First-principles data

Task: estimate the PBEsol result for a Mn atom occupying a Ta lattice site (next to 6 Ir, 5 Si and 4 Ta) in ZrTa3Ir4Si4 [Pm, monoclinic] (1/6 substitution).
Answer: N(E) within ~0.4 eV of EF 0.482 states/eV per atom, spin polarization ratio near the Fermi energy 4.64 %, net spin magnetization integrated over the cell 2.332 Bohr magnetons and maximum spin magnetic moment on a single atom 2.901 Bohr magnetons

Task: estimate the r2SCAN result for a (110) film of Pt4Pd5Zn4 (about 14 Å thick (on the ordered crystal's own axes), with Ni for the outermost Pt).
Answer: net magnetic moment μ 0.1 μ_B/atom

Task: estimate the HSE06 result for a (010) slab of Ca3FeN3 [Cmcm, orthorhombic] (9.9 Å slab).
Answer: maximum spin magnetic moment on a single atom 2.542 Bohr magnetons

Q: What does PBEsol give for InGaAl2S6 [R3, rhombohedral]?
A: The calculated widest band gap in the vicinity of the Fermi level is 1.604 eV and the calculated E_LUMO − E_HOMO is 1.604 eV.

Task: estimate the DD-r2SCANH result for a Bi atom occupying a Mg lattice site (site 1 of 3) in wadsleyite (Mg2SiO4) (1/8 substitution) (remark: doubtful).
Answer: calculated widest band gap in the vicinity of the Fermi level 3.491 eV
Experimentally, undoped Mg2SiO4 (Pnma) has an optical gap of 8.4 eV (optical absorption and reflectivity).

Q: What does r2SCAN give for a Pd atom occupying a Cu lattice site in delafossite CuGaO2 (7.69% Pd-doped)?
A: The net spin magnetization integrated over the cell is 1 Bohr magnetons and the maximum spin magnetic moment on a single atom is 0.347 Bohr magnetons.

Q: What does HSE06 give for a (010) slab of Mg2BN2Br [C2/c, monoclinic] (9.9 Å slab)?
A: The calculated minimum vertical band gap is 3.473 eV.

Q: What does HSE06 give for Ta substituting for Zr in ZrIr2In [P4/mmm] (1 in 8)?
A: The ΔE_sub is 1.4 eV.

Q: What does HSE06 give for CsTl2NbTe4 [I-42m, tetragonal]?
A: The volume per atom is 41 Å3/atom.

Task: estimate the PBEsol result for the (001) surface of UPt [Cmcm] (4.0 Å film).
Answer: surface energy σ 1.7 J/m^2

Q: What does LAK give for Cd4SiGe3P4As4 [P1, triclinic] (remark: doubtful: it includes the strain energy of another functional's geometry)?
A: The formation energy referenced to the Cc phases of CdSiPAs and CdGePAs is 0.937 meV atom⁻¹.

Q: What does r2SCAN+D3(BJ) give for a freestanding sheet of BiSb5Se6Te3 [Cm, monoclinic] (thickness 1 layer)?
A: The cleaving energy is 0.3 J/m^2.

Task: estimate the HSE06 result for Li substituting for Na in KNaTa2O6 [Fm-3m] (1 in 4) (remark: doubtful: it includes the strain energy of another functional's geometry).
Answer: ΔE_sub 0.0 eV

Task: estimate the PET-OMat-S (machine-learned potential) result for neutral antisite Al on the Zr sublattice in Zr2Ti3Al [P-62c, hexagonal] (36-atom host supercell, chemical potentials taken from the elemental phases).
Answer: formation energy E_f -0.2 eV

Task: estimate the HSE06 result for a (11-20) slab of SrTiO3 [R-3, rhombohedral] (8.0 Å slab).
Answer: surface energy σ 0.6 J/m^2

Task: estimate the PBEsol result for a (010) slab of Ti2VSi2Ge [Cmmm, orthorhombic] (4.3 Å slab).
Answer: vacuum work function 3.8 eV

Q: What does r2SCAN give for a neutral missing C atom (site 2 of 2) in Hf6C3N2O [P-1, triclinic] (36-atom host supercell, chemical potentials taken from the elemental phases)?
A: The formation energy E_f is 2.9 eV.

Task: estimate the PBE0 result for ZnCdS2 [Pm, monoclinic].
Answer: calculated VBM–CBM gap 3.3 eV

Q: What does PBEsol give for a (100) slab of tetragonal CrB (7.2 Å slab)?
A: The N(E) within ~0.2 eV of EF is 0.734 states/eV per atom, the spin polarization ratio near the Fermi energy is 2.20 % and the maximum spin magnetic moment on a single atom is 1.283 Bohr magnetons.

Q: What does PBEsol give for A15 Fe?
A: The volume per atom is 11 Å3/atom.
Experiment gives Fe (Im-3m) a volume of 11.78 Å³/atom (diffraction).

Task: estimate the r2SCAN result for a (100) slab of BaMgZnGa2 [I-4m2, tetragonal] (9.1 Å slab).
Answer: calculated VBM–CBM gap 0.0 eV

Task: estimate the PET-OMat-S (machine-learned potential) result for a La atom occupying a Ba lattice site in BaPbSn2O6 [Pmm2, orthorhombic] (1/4 substitution).
Answer: ΔE_sub -1.7 eV

Q: What does MS-PBEl give for FeAuSb4 [P2/m, monoclinic]?
A: The N(E) within ~0.2 eV of EF is 0.402 states/eV per atom.

Q: What does HSE06+D3(BJ) give for W2Mo3S6Se4 [Cm, monoclinic] (remark: doubtful: it includes the strain energy of another functional's geometry)?
A: The ΔHf is -0.9 eV atom⁻¹.